Ga<sub>2</sub>AlSb<sub>2</sub>As (No. 20) by DFT (PBEsol) -> speed of sound (longitudinal, polycrystalline) 4.501 km/s, v<sub>t</sub> (polycrystal) 2.579 km/s, Θ<sub>D</sub> (elastic) 285.9 K
KVBr<sub>6</sub> (No. 216) by DFT (PBEsol) -> speed of sound (longitudinal, polycrystalline) 1.938 km/s, v<sub>t</sub> (polycrystal) 0.755 km/s, Θ<sub>D</sub> (elastic) 80.30 K
SnSe2 (Pbca) by BEEF-vdW (remark: doubtful) -> speed of sound (longitudinal, polycrystalline) 2.990 km/s, v<sub>t</sub> (polycrystal) 1.229 km/s, Θ<sub>D</sub> (elastic) 131.5 K [experiment: SnSe2 (1T, CdI2-type, P-3m1): Debye temperature = 180 K (powder, calorimetric, low-temperature heat capacity)]
Y<sub>2</sub>CoRu<sub>2</sub> (No. 71) by DFT (PBEsol) -> speed of sound (longitudinal, polycrystalline) 4.836 km/s, v<sub>t</sub> (polycrystal) 2.254 km/s, Θ<sub>D</sub> (elastic) 284.6 K
Cr<sub>2</sub>Ir<sub>2</sub>Co<sub>2</sub>GaSi (No. 115) by r2SCAN meta-GGA -> speed of sound (longitudinal, polycrystalline) 5.513 km/s, v<sub>t</sub> (polycrystal) 2.777 km/s, Θ<sub>D</sub> (elastic) 398.5 K
PbNbS<sub>3</sub> (No. 221) by PET-MAD-S 1.6 (machine-learned potential) -> speed of sound (longitudinal, polycrystalline) 4.723 km/s, v<sub>t</sub> (polycrystal) 2.059 km/s, Θ<sub>D</sub> (elastic) 244.2 K
Pt<sub>3</sub>Ni<sub>3</sub>Cd<sub>2</sub> (No. 47) by r2SCAN meta-GGA -> speed of sound (longitudinal, polycrystalline) 4.340 km/s, v<sub>t</sub> (polycrystal) 2.120 km/s, Θ<sub>D</sub> (elastic) 290.6 K
TiTaMoIr (No. 216) by PET-OMat-S (machine-learned potential) -> speed of sound (longitudinal, polycrystalline) 5.219 km/s, v<sub>t</sub> (polycrystal) 2.813 km/s, Θ<sub>D</sub> (elastic) 371.9 K
CsBaH<sub>3</sub> (No. 221) by SevenNet-0 (machine-learned potential) -> speed of sound (longitudinal, polycrystalline) 2.775 km/s, v<sub>t</sub> (polycrystal) 1.686 km/s, Θ<sub>D</sub> (elastic) 185.8 K
Co<sub>4</sub>Pt<sub>5</sub>Cu (No. 123) by r2SCAN meta-GGA -> speed of sound (longitudinal, polycrystalline) 4.732 km/s, v<sub>t</sub> (polycrystal) 2.442 km/s, Θ<sub>D</sub> (elastic) 343.0 K
Au4CoGa (Cmmm) by DFT (PBEsol) -> speed of sound (longitudinal, polycrystalline) 3.479 km/s, v<sub>t</sub> (polycrystal) 1.288 km/s, Θ<sub>D</sub> (elastic) 174.5 K
Mn5Co6Ga (Cmmm) by DFT (PBEsol) -> speed of sound (longitudinal, polycrystalline) 6.636 km/s, v<sub>t</sub> (polycrystal) 3.649 km/s, Θ<sub>D</sub> (elastic) 542.6 K
WSTe (F-43m) by SevenNet-0 (machine-learned potential) -> speed of sound (longitudinal, polycrystalline) 2.460 km/s, v<sub>t</sub> (polycrystal) 1.152 km/s, Θ<sub>D</sub> (elastic) 134.6 K
Ti<sub>6</sub>Ga<sub>2</sub>Se (No. 225) by HSE06 hybrid DFT -> speed of sound (longitudinal, polycrystalline) 5.876 km/s, v<sub>t</sub> (polycrystal) 3.087 km/s, Θ<sub>D</sub> (elastic) 395.2 K
Cu<sub>7</sub>Pb (No. 225) by PET-OMAD-S (machine-learned potential) -> speed of sound (longitudinal, polycrystalline) 4.200 km/s, v<sub>t</sub> (polycrystal) 1.965 km/s, Θ<sub>D</sub> (elastic) 279.7 K
TlYbBr<sub>3</sub> (No. 221) by DFT (PBEsol) (remark: doubtful: two programs disagree under PBEsol) -> speed of sound (longitudinal, polycrystalline) 2.645 km/s, v<sub>t</sub> (polycrystal) 1.389 km/s, Θ<sub>D</sub> (elastic) 143.4 K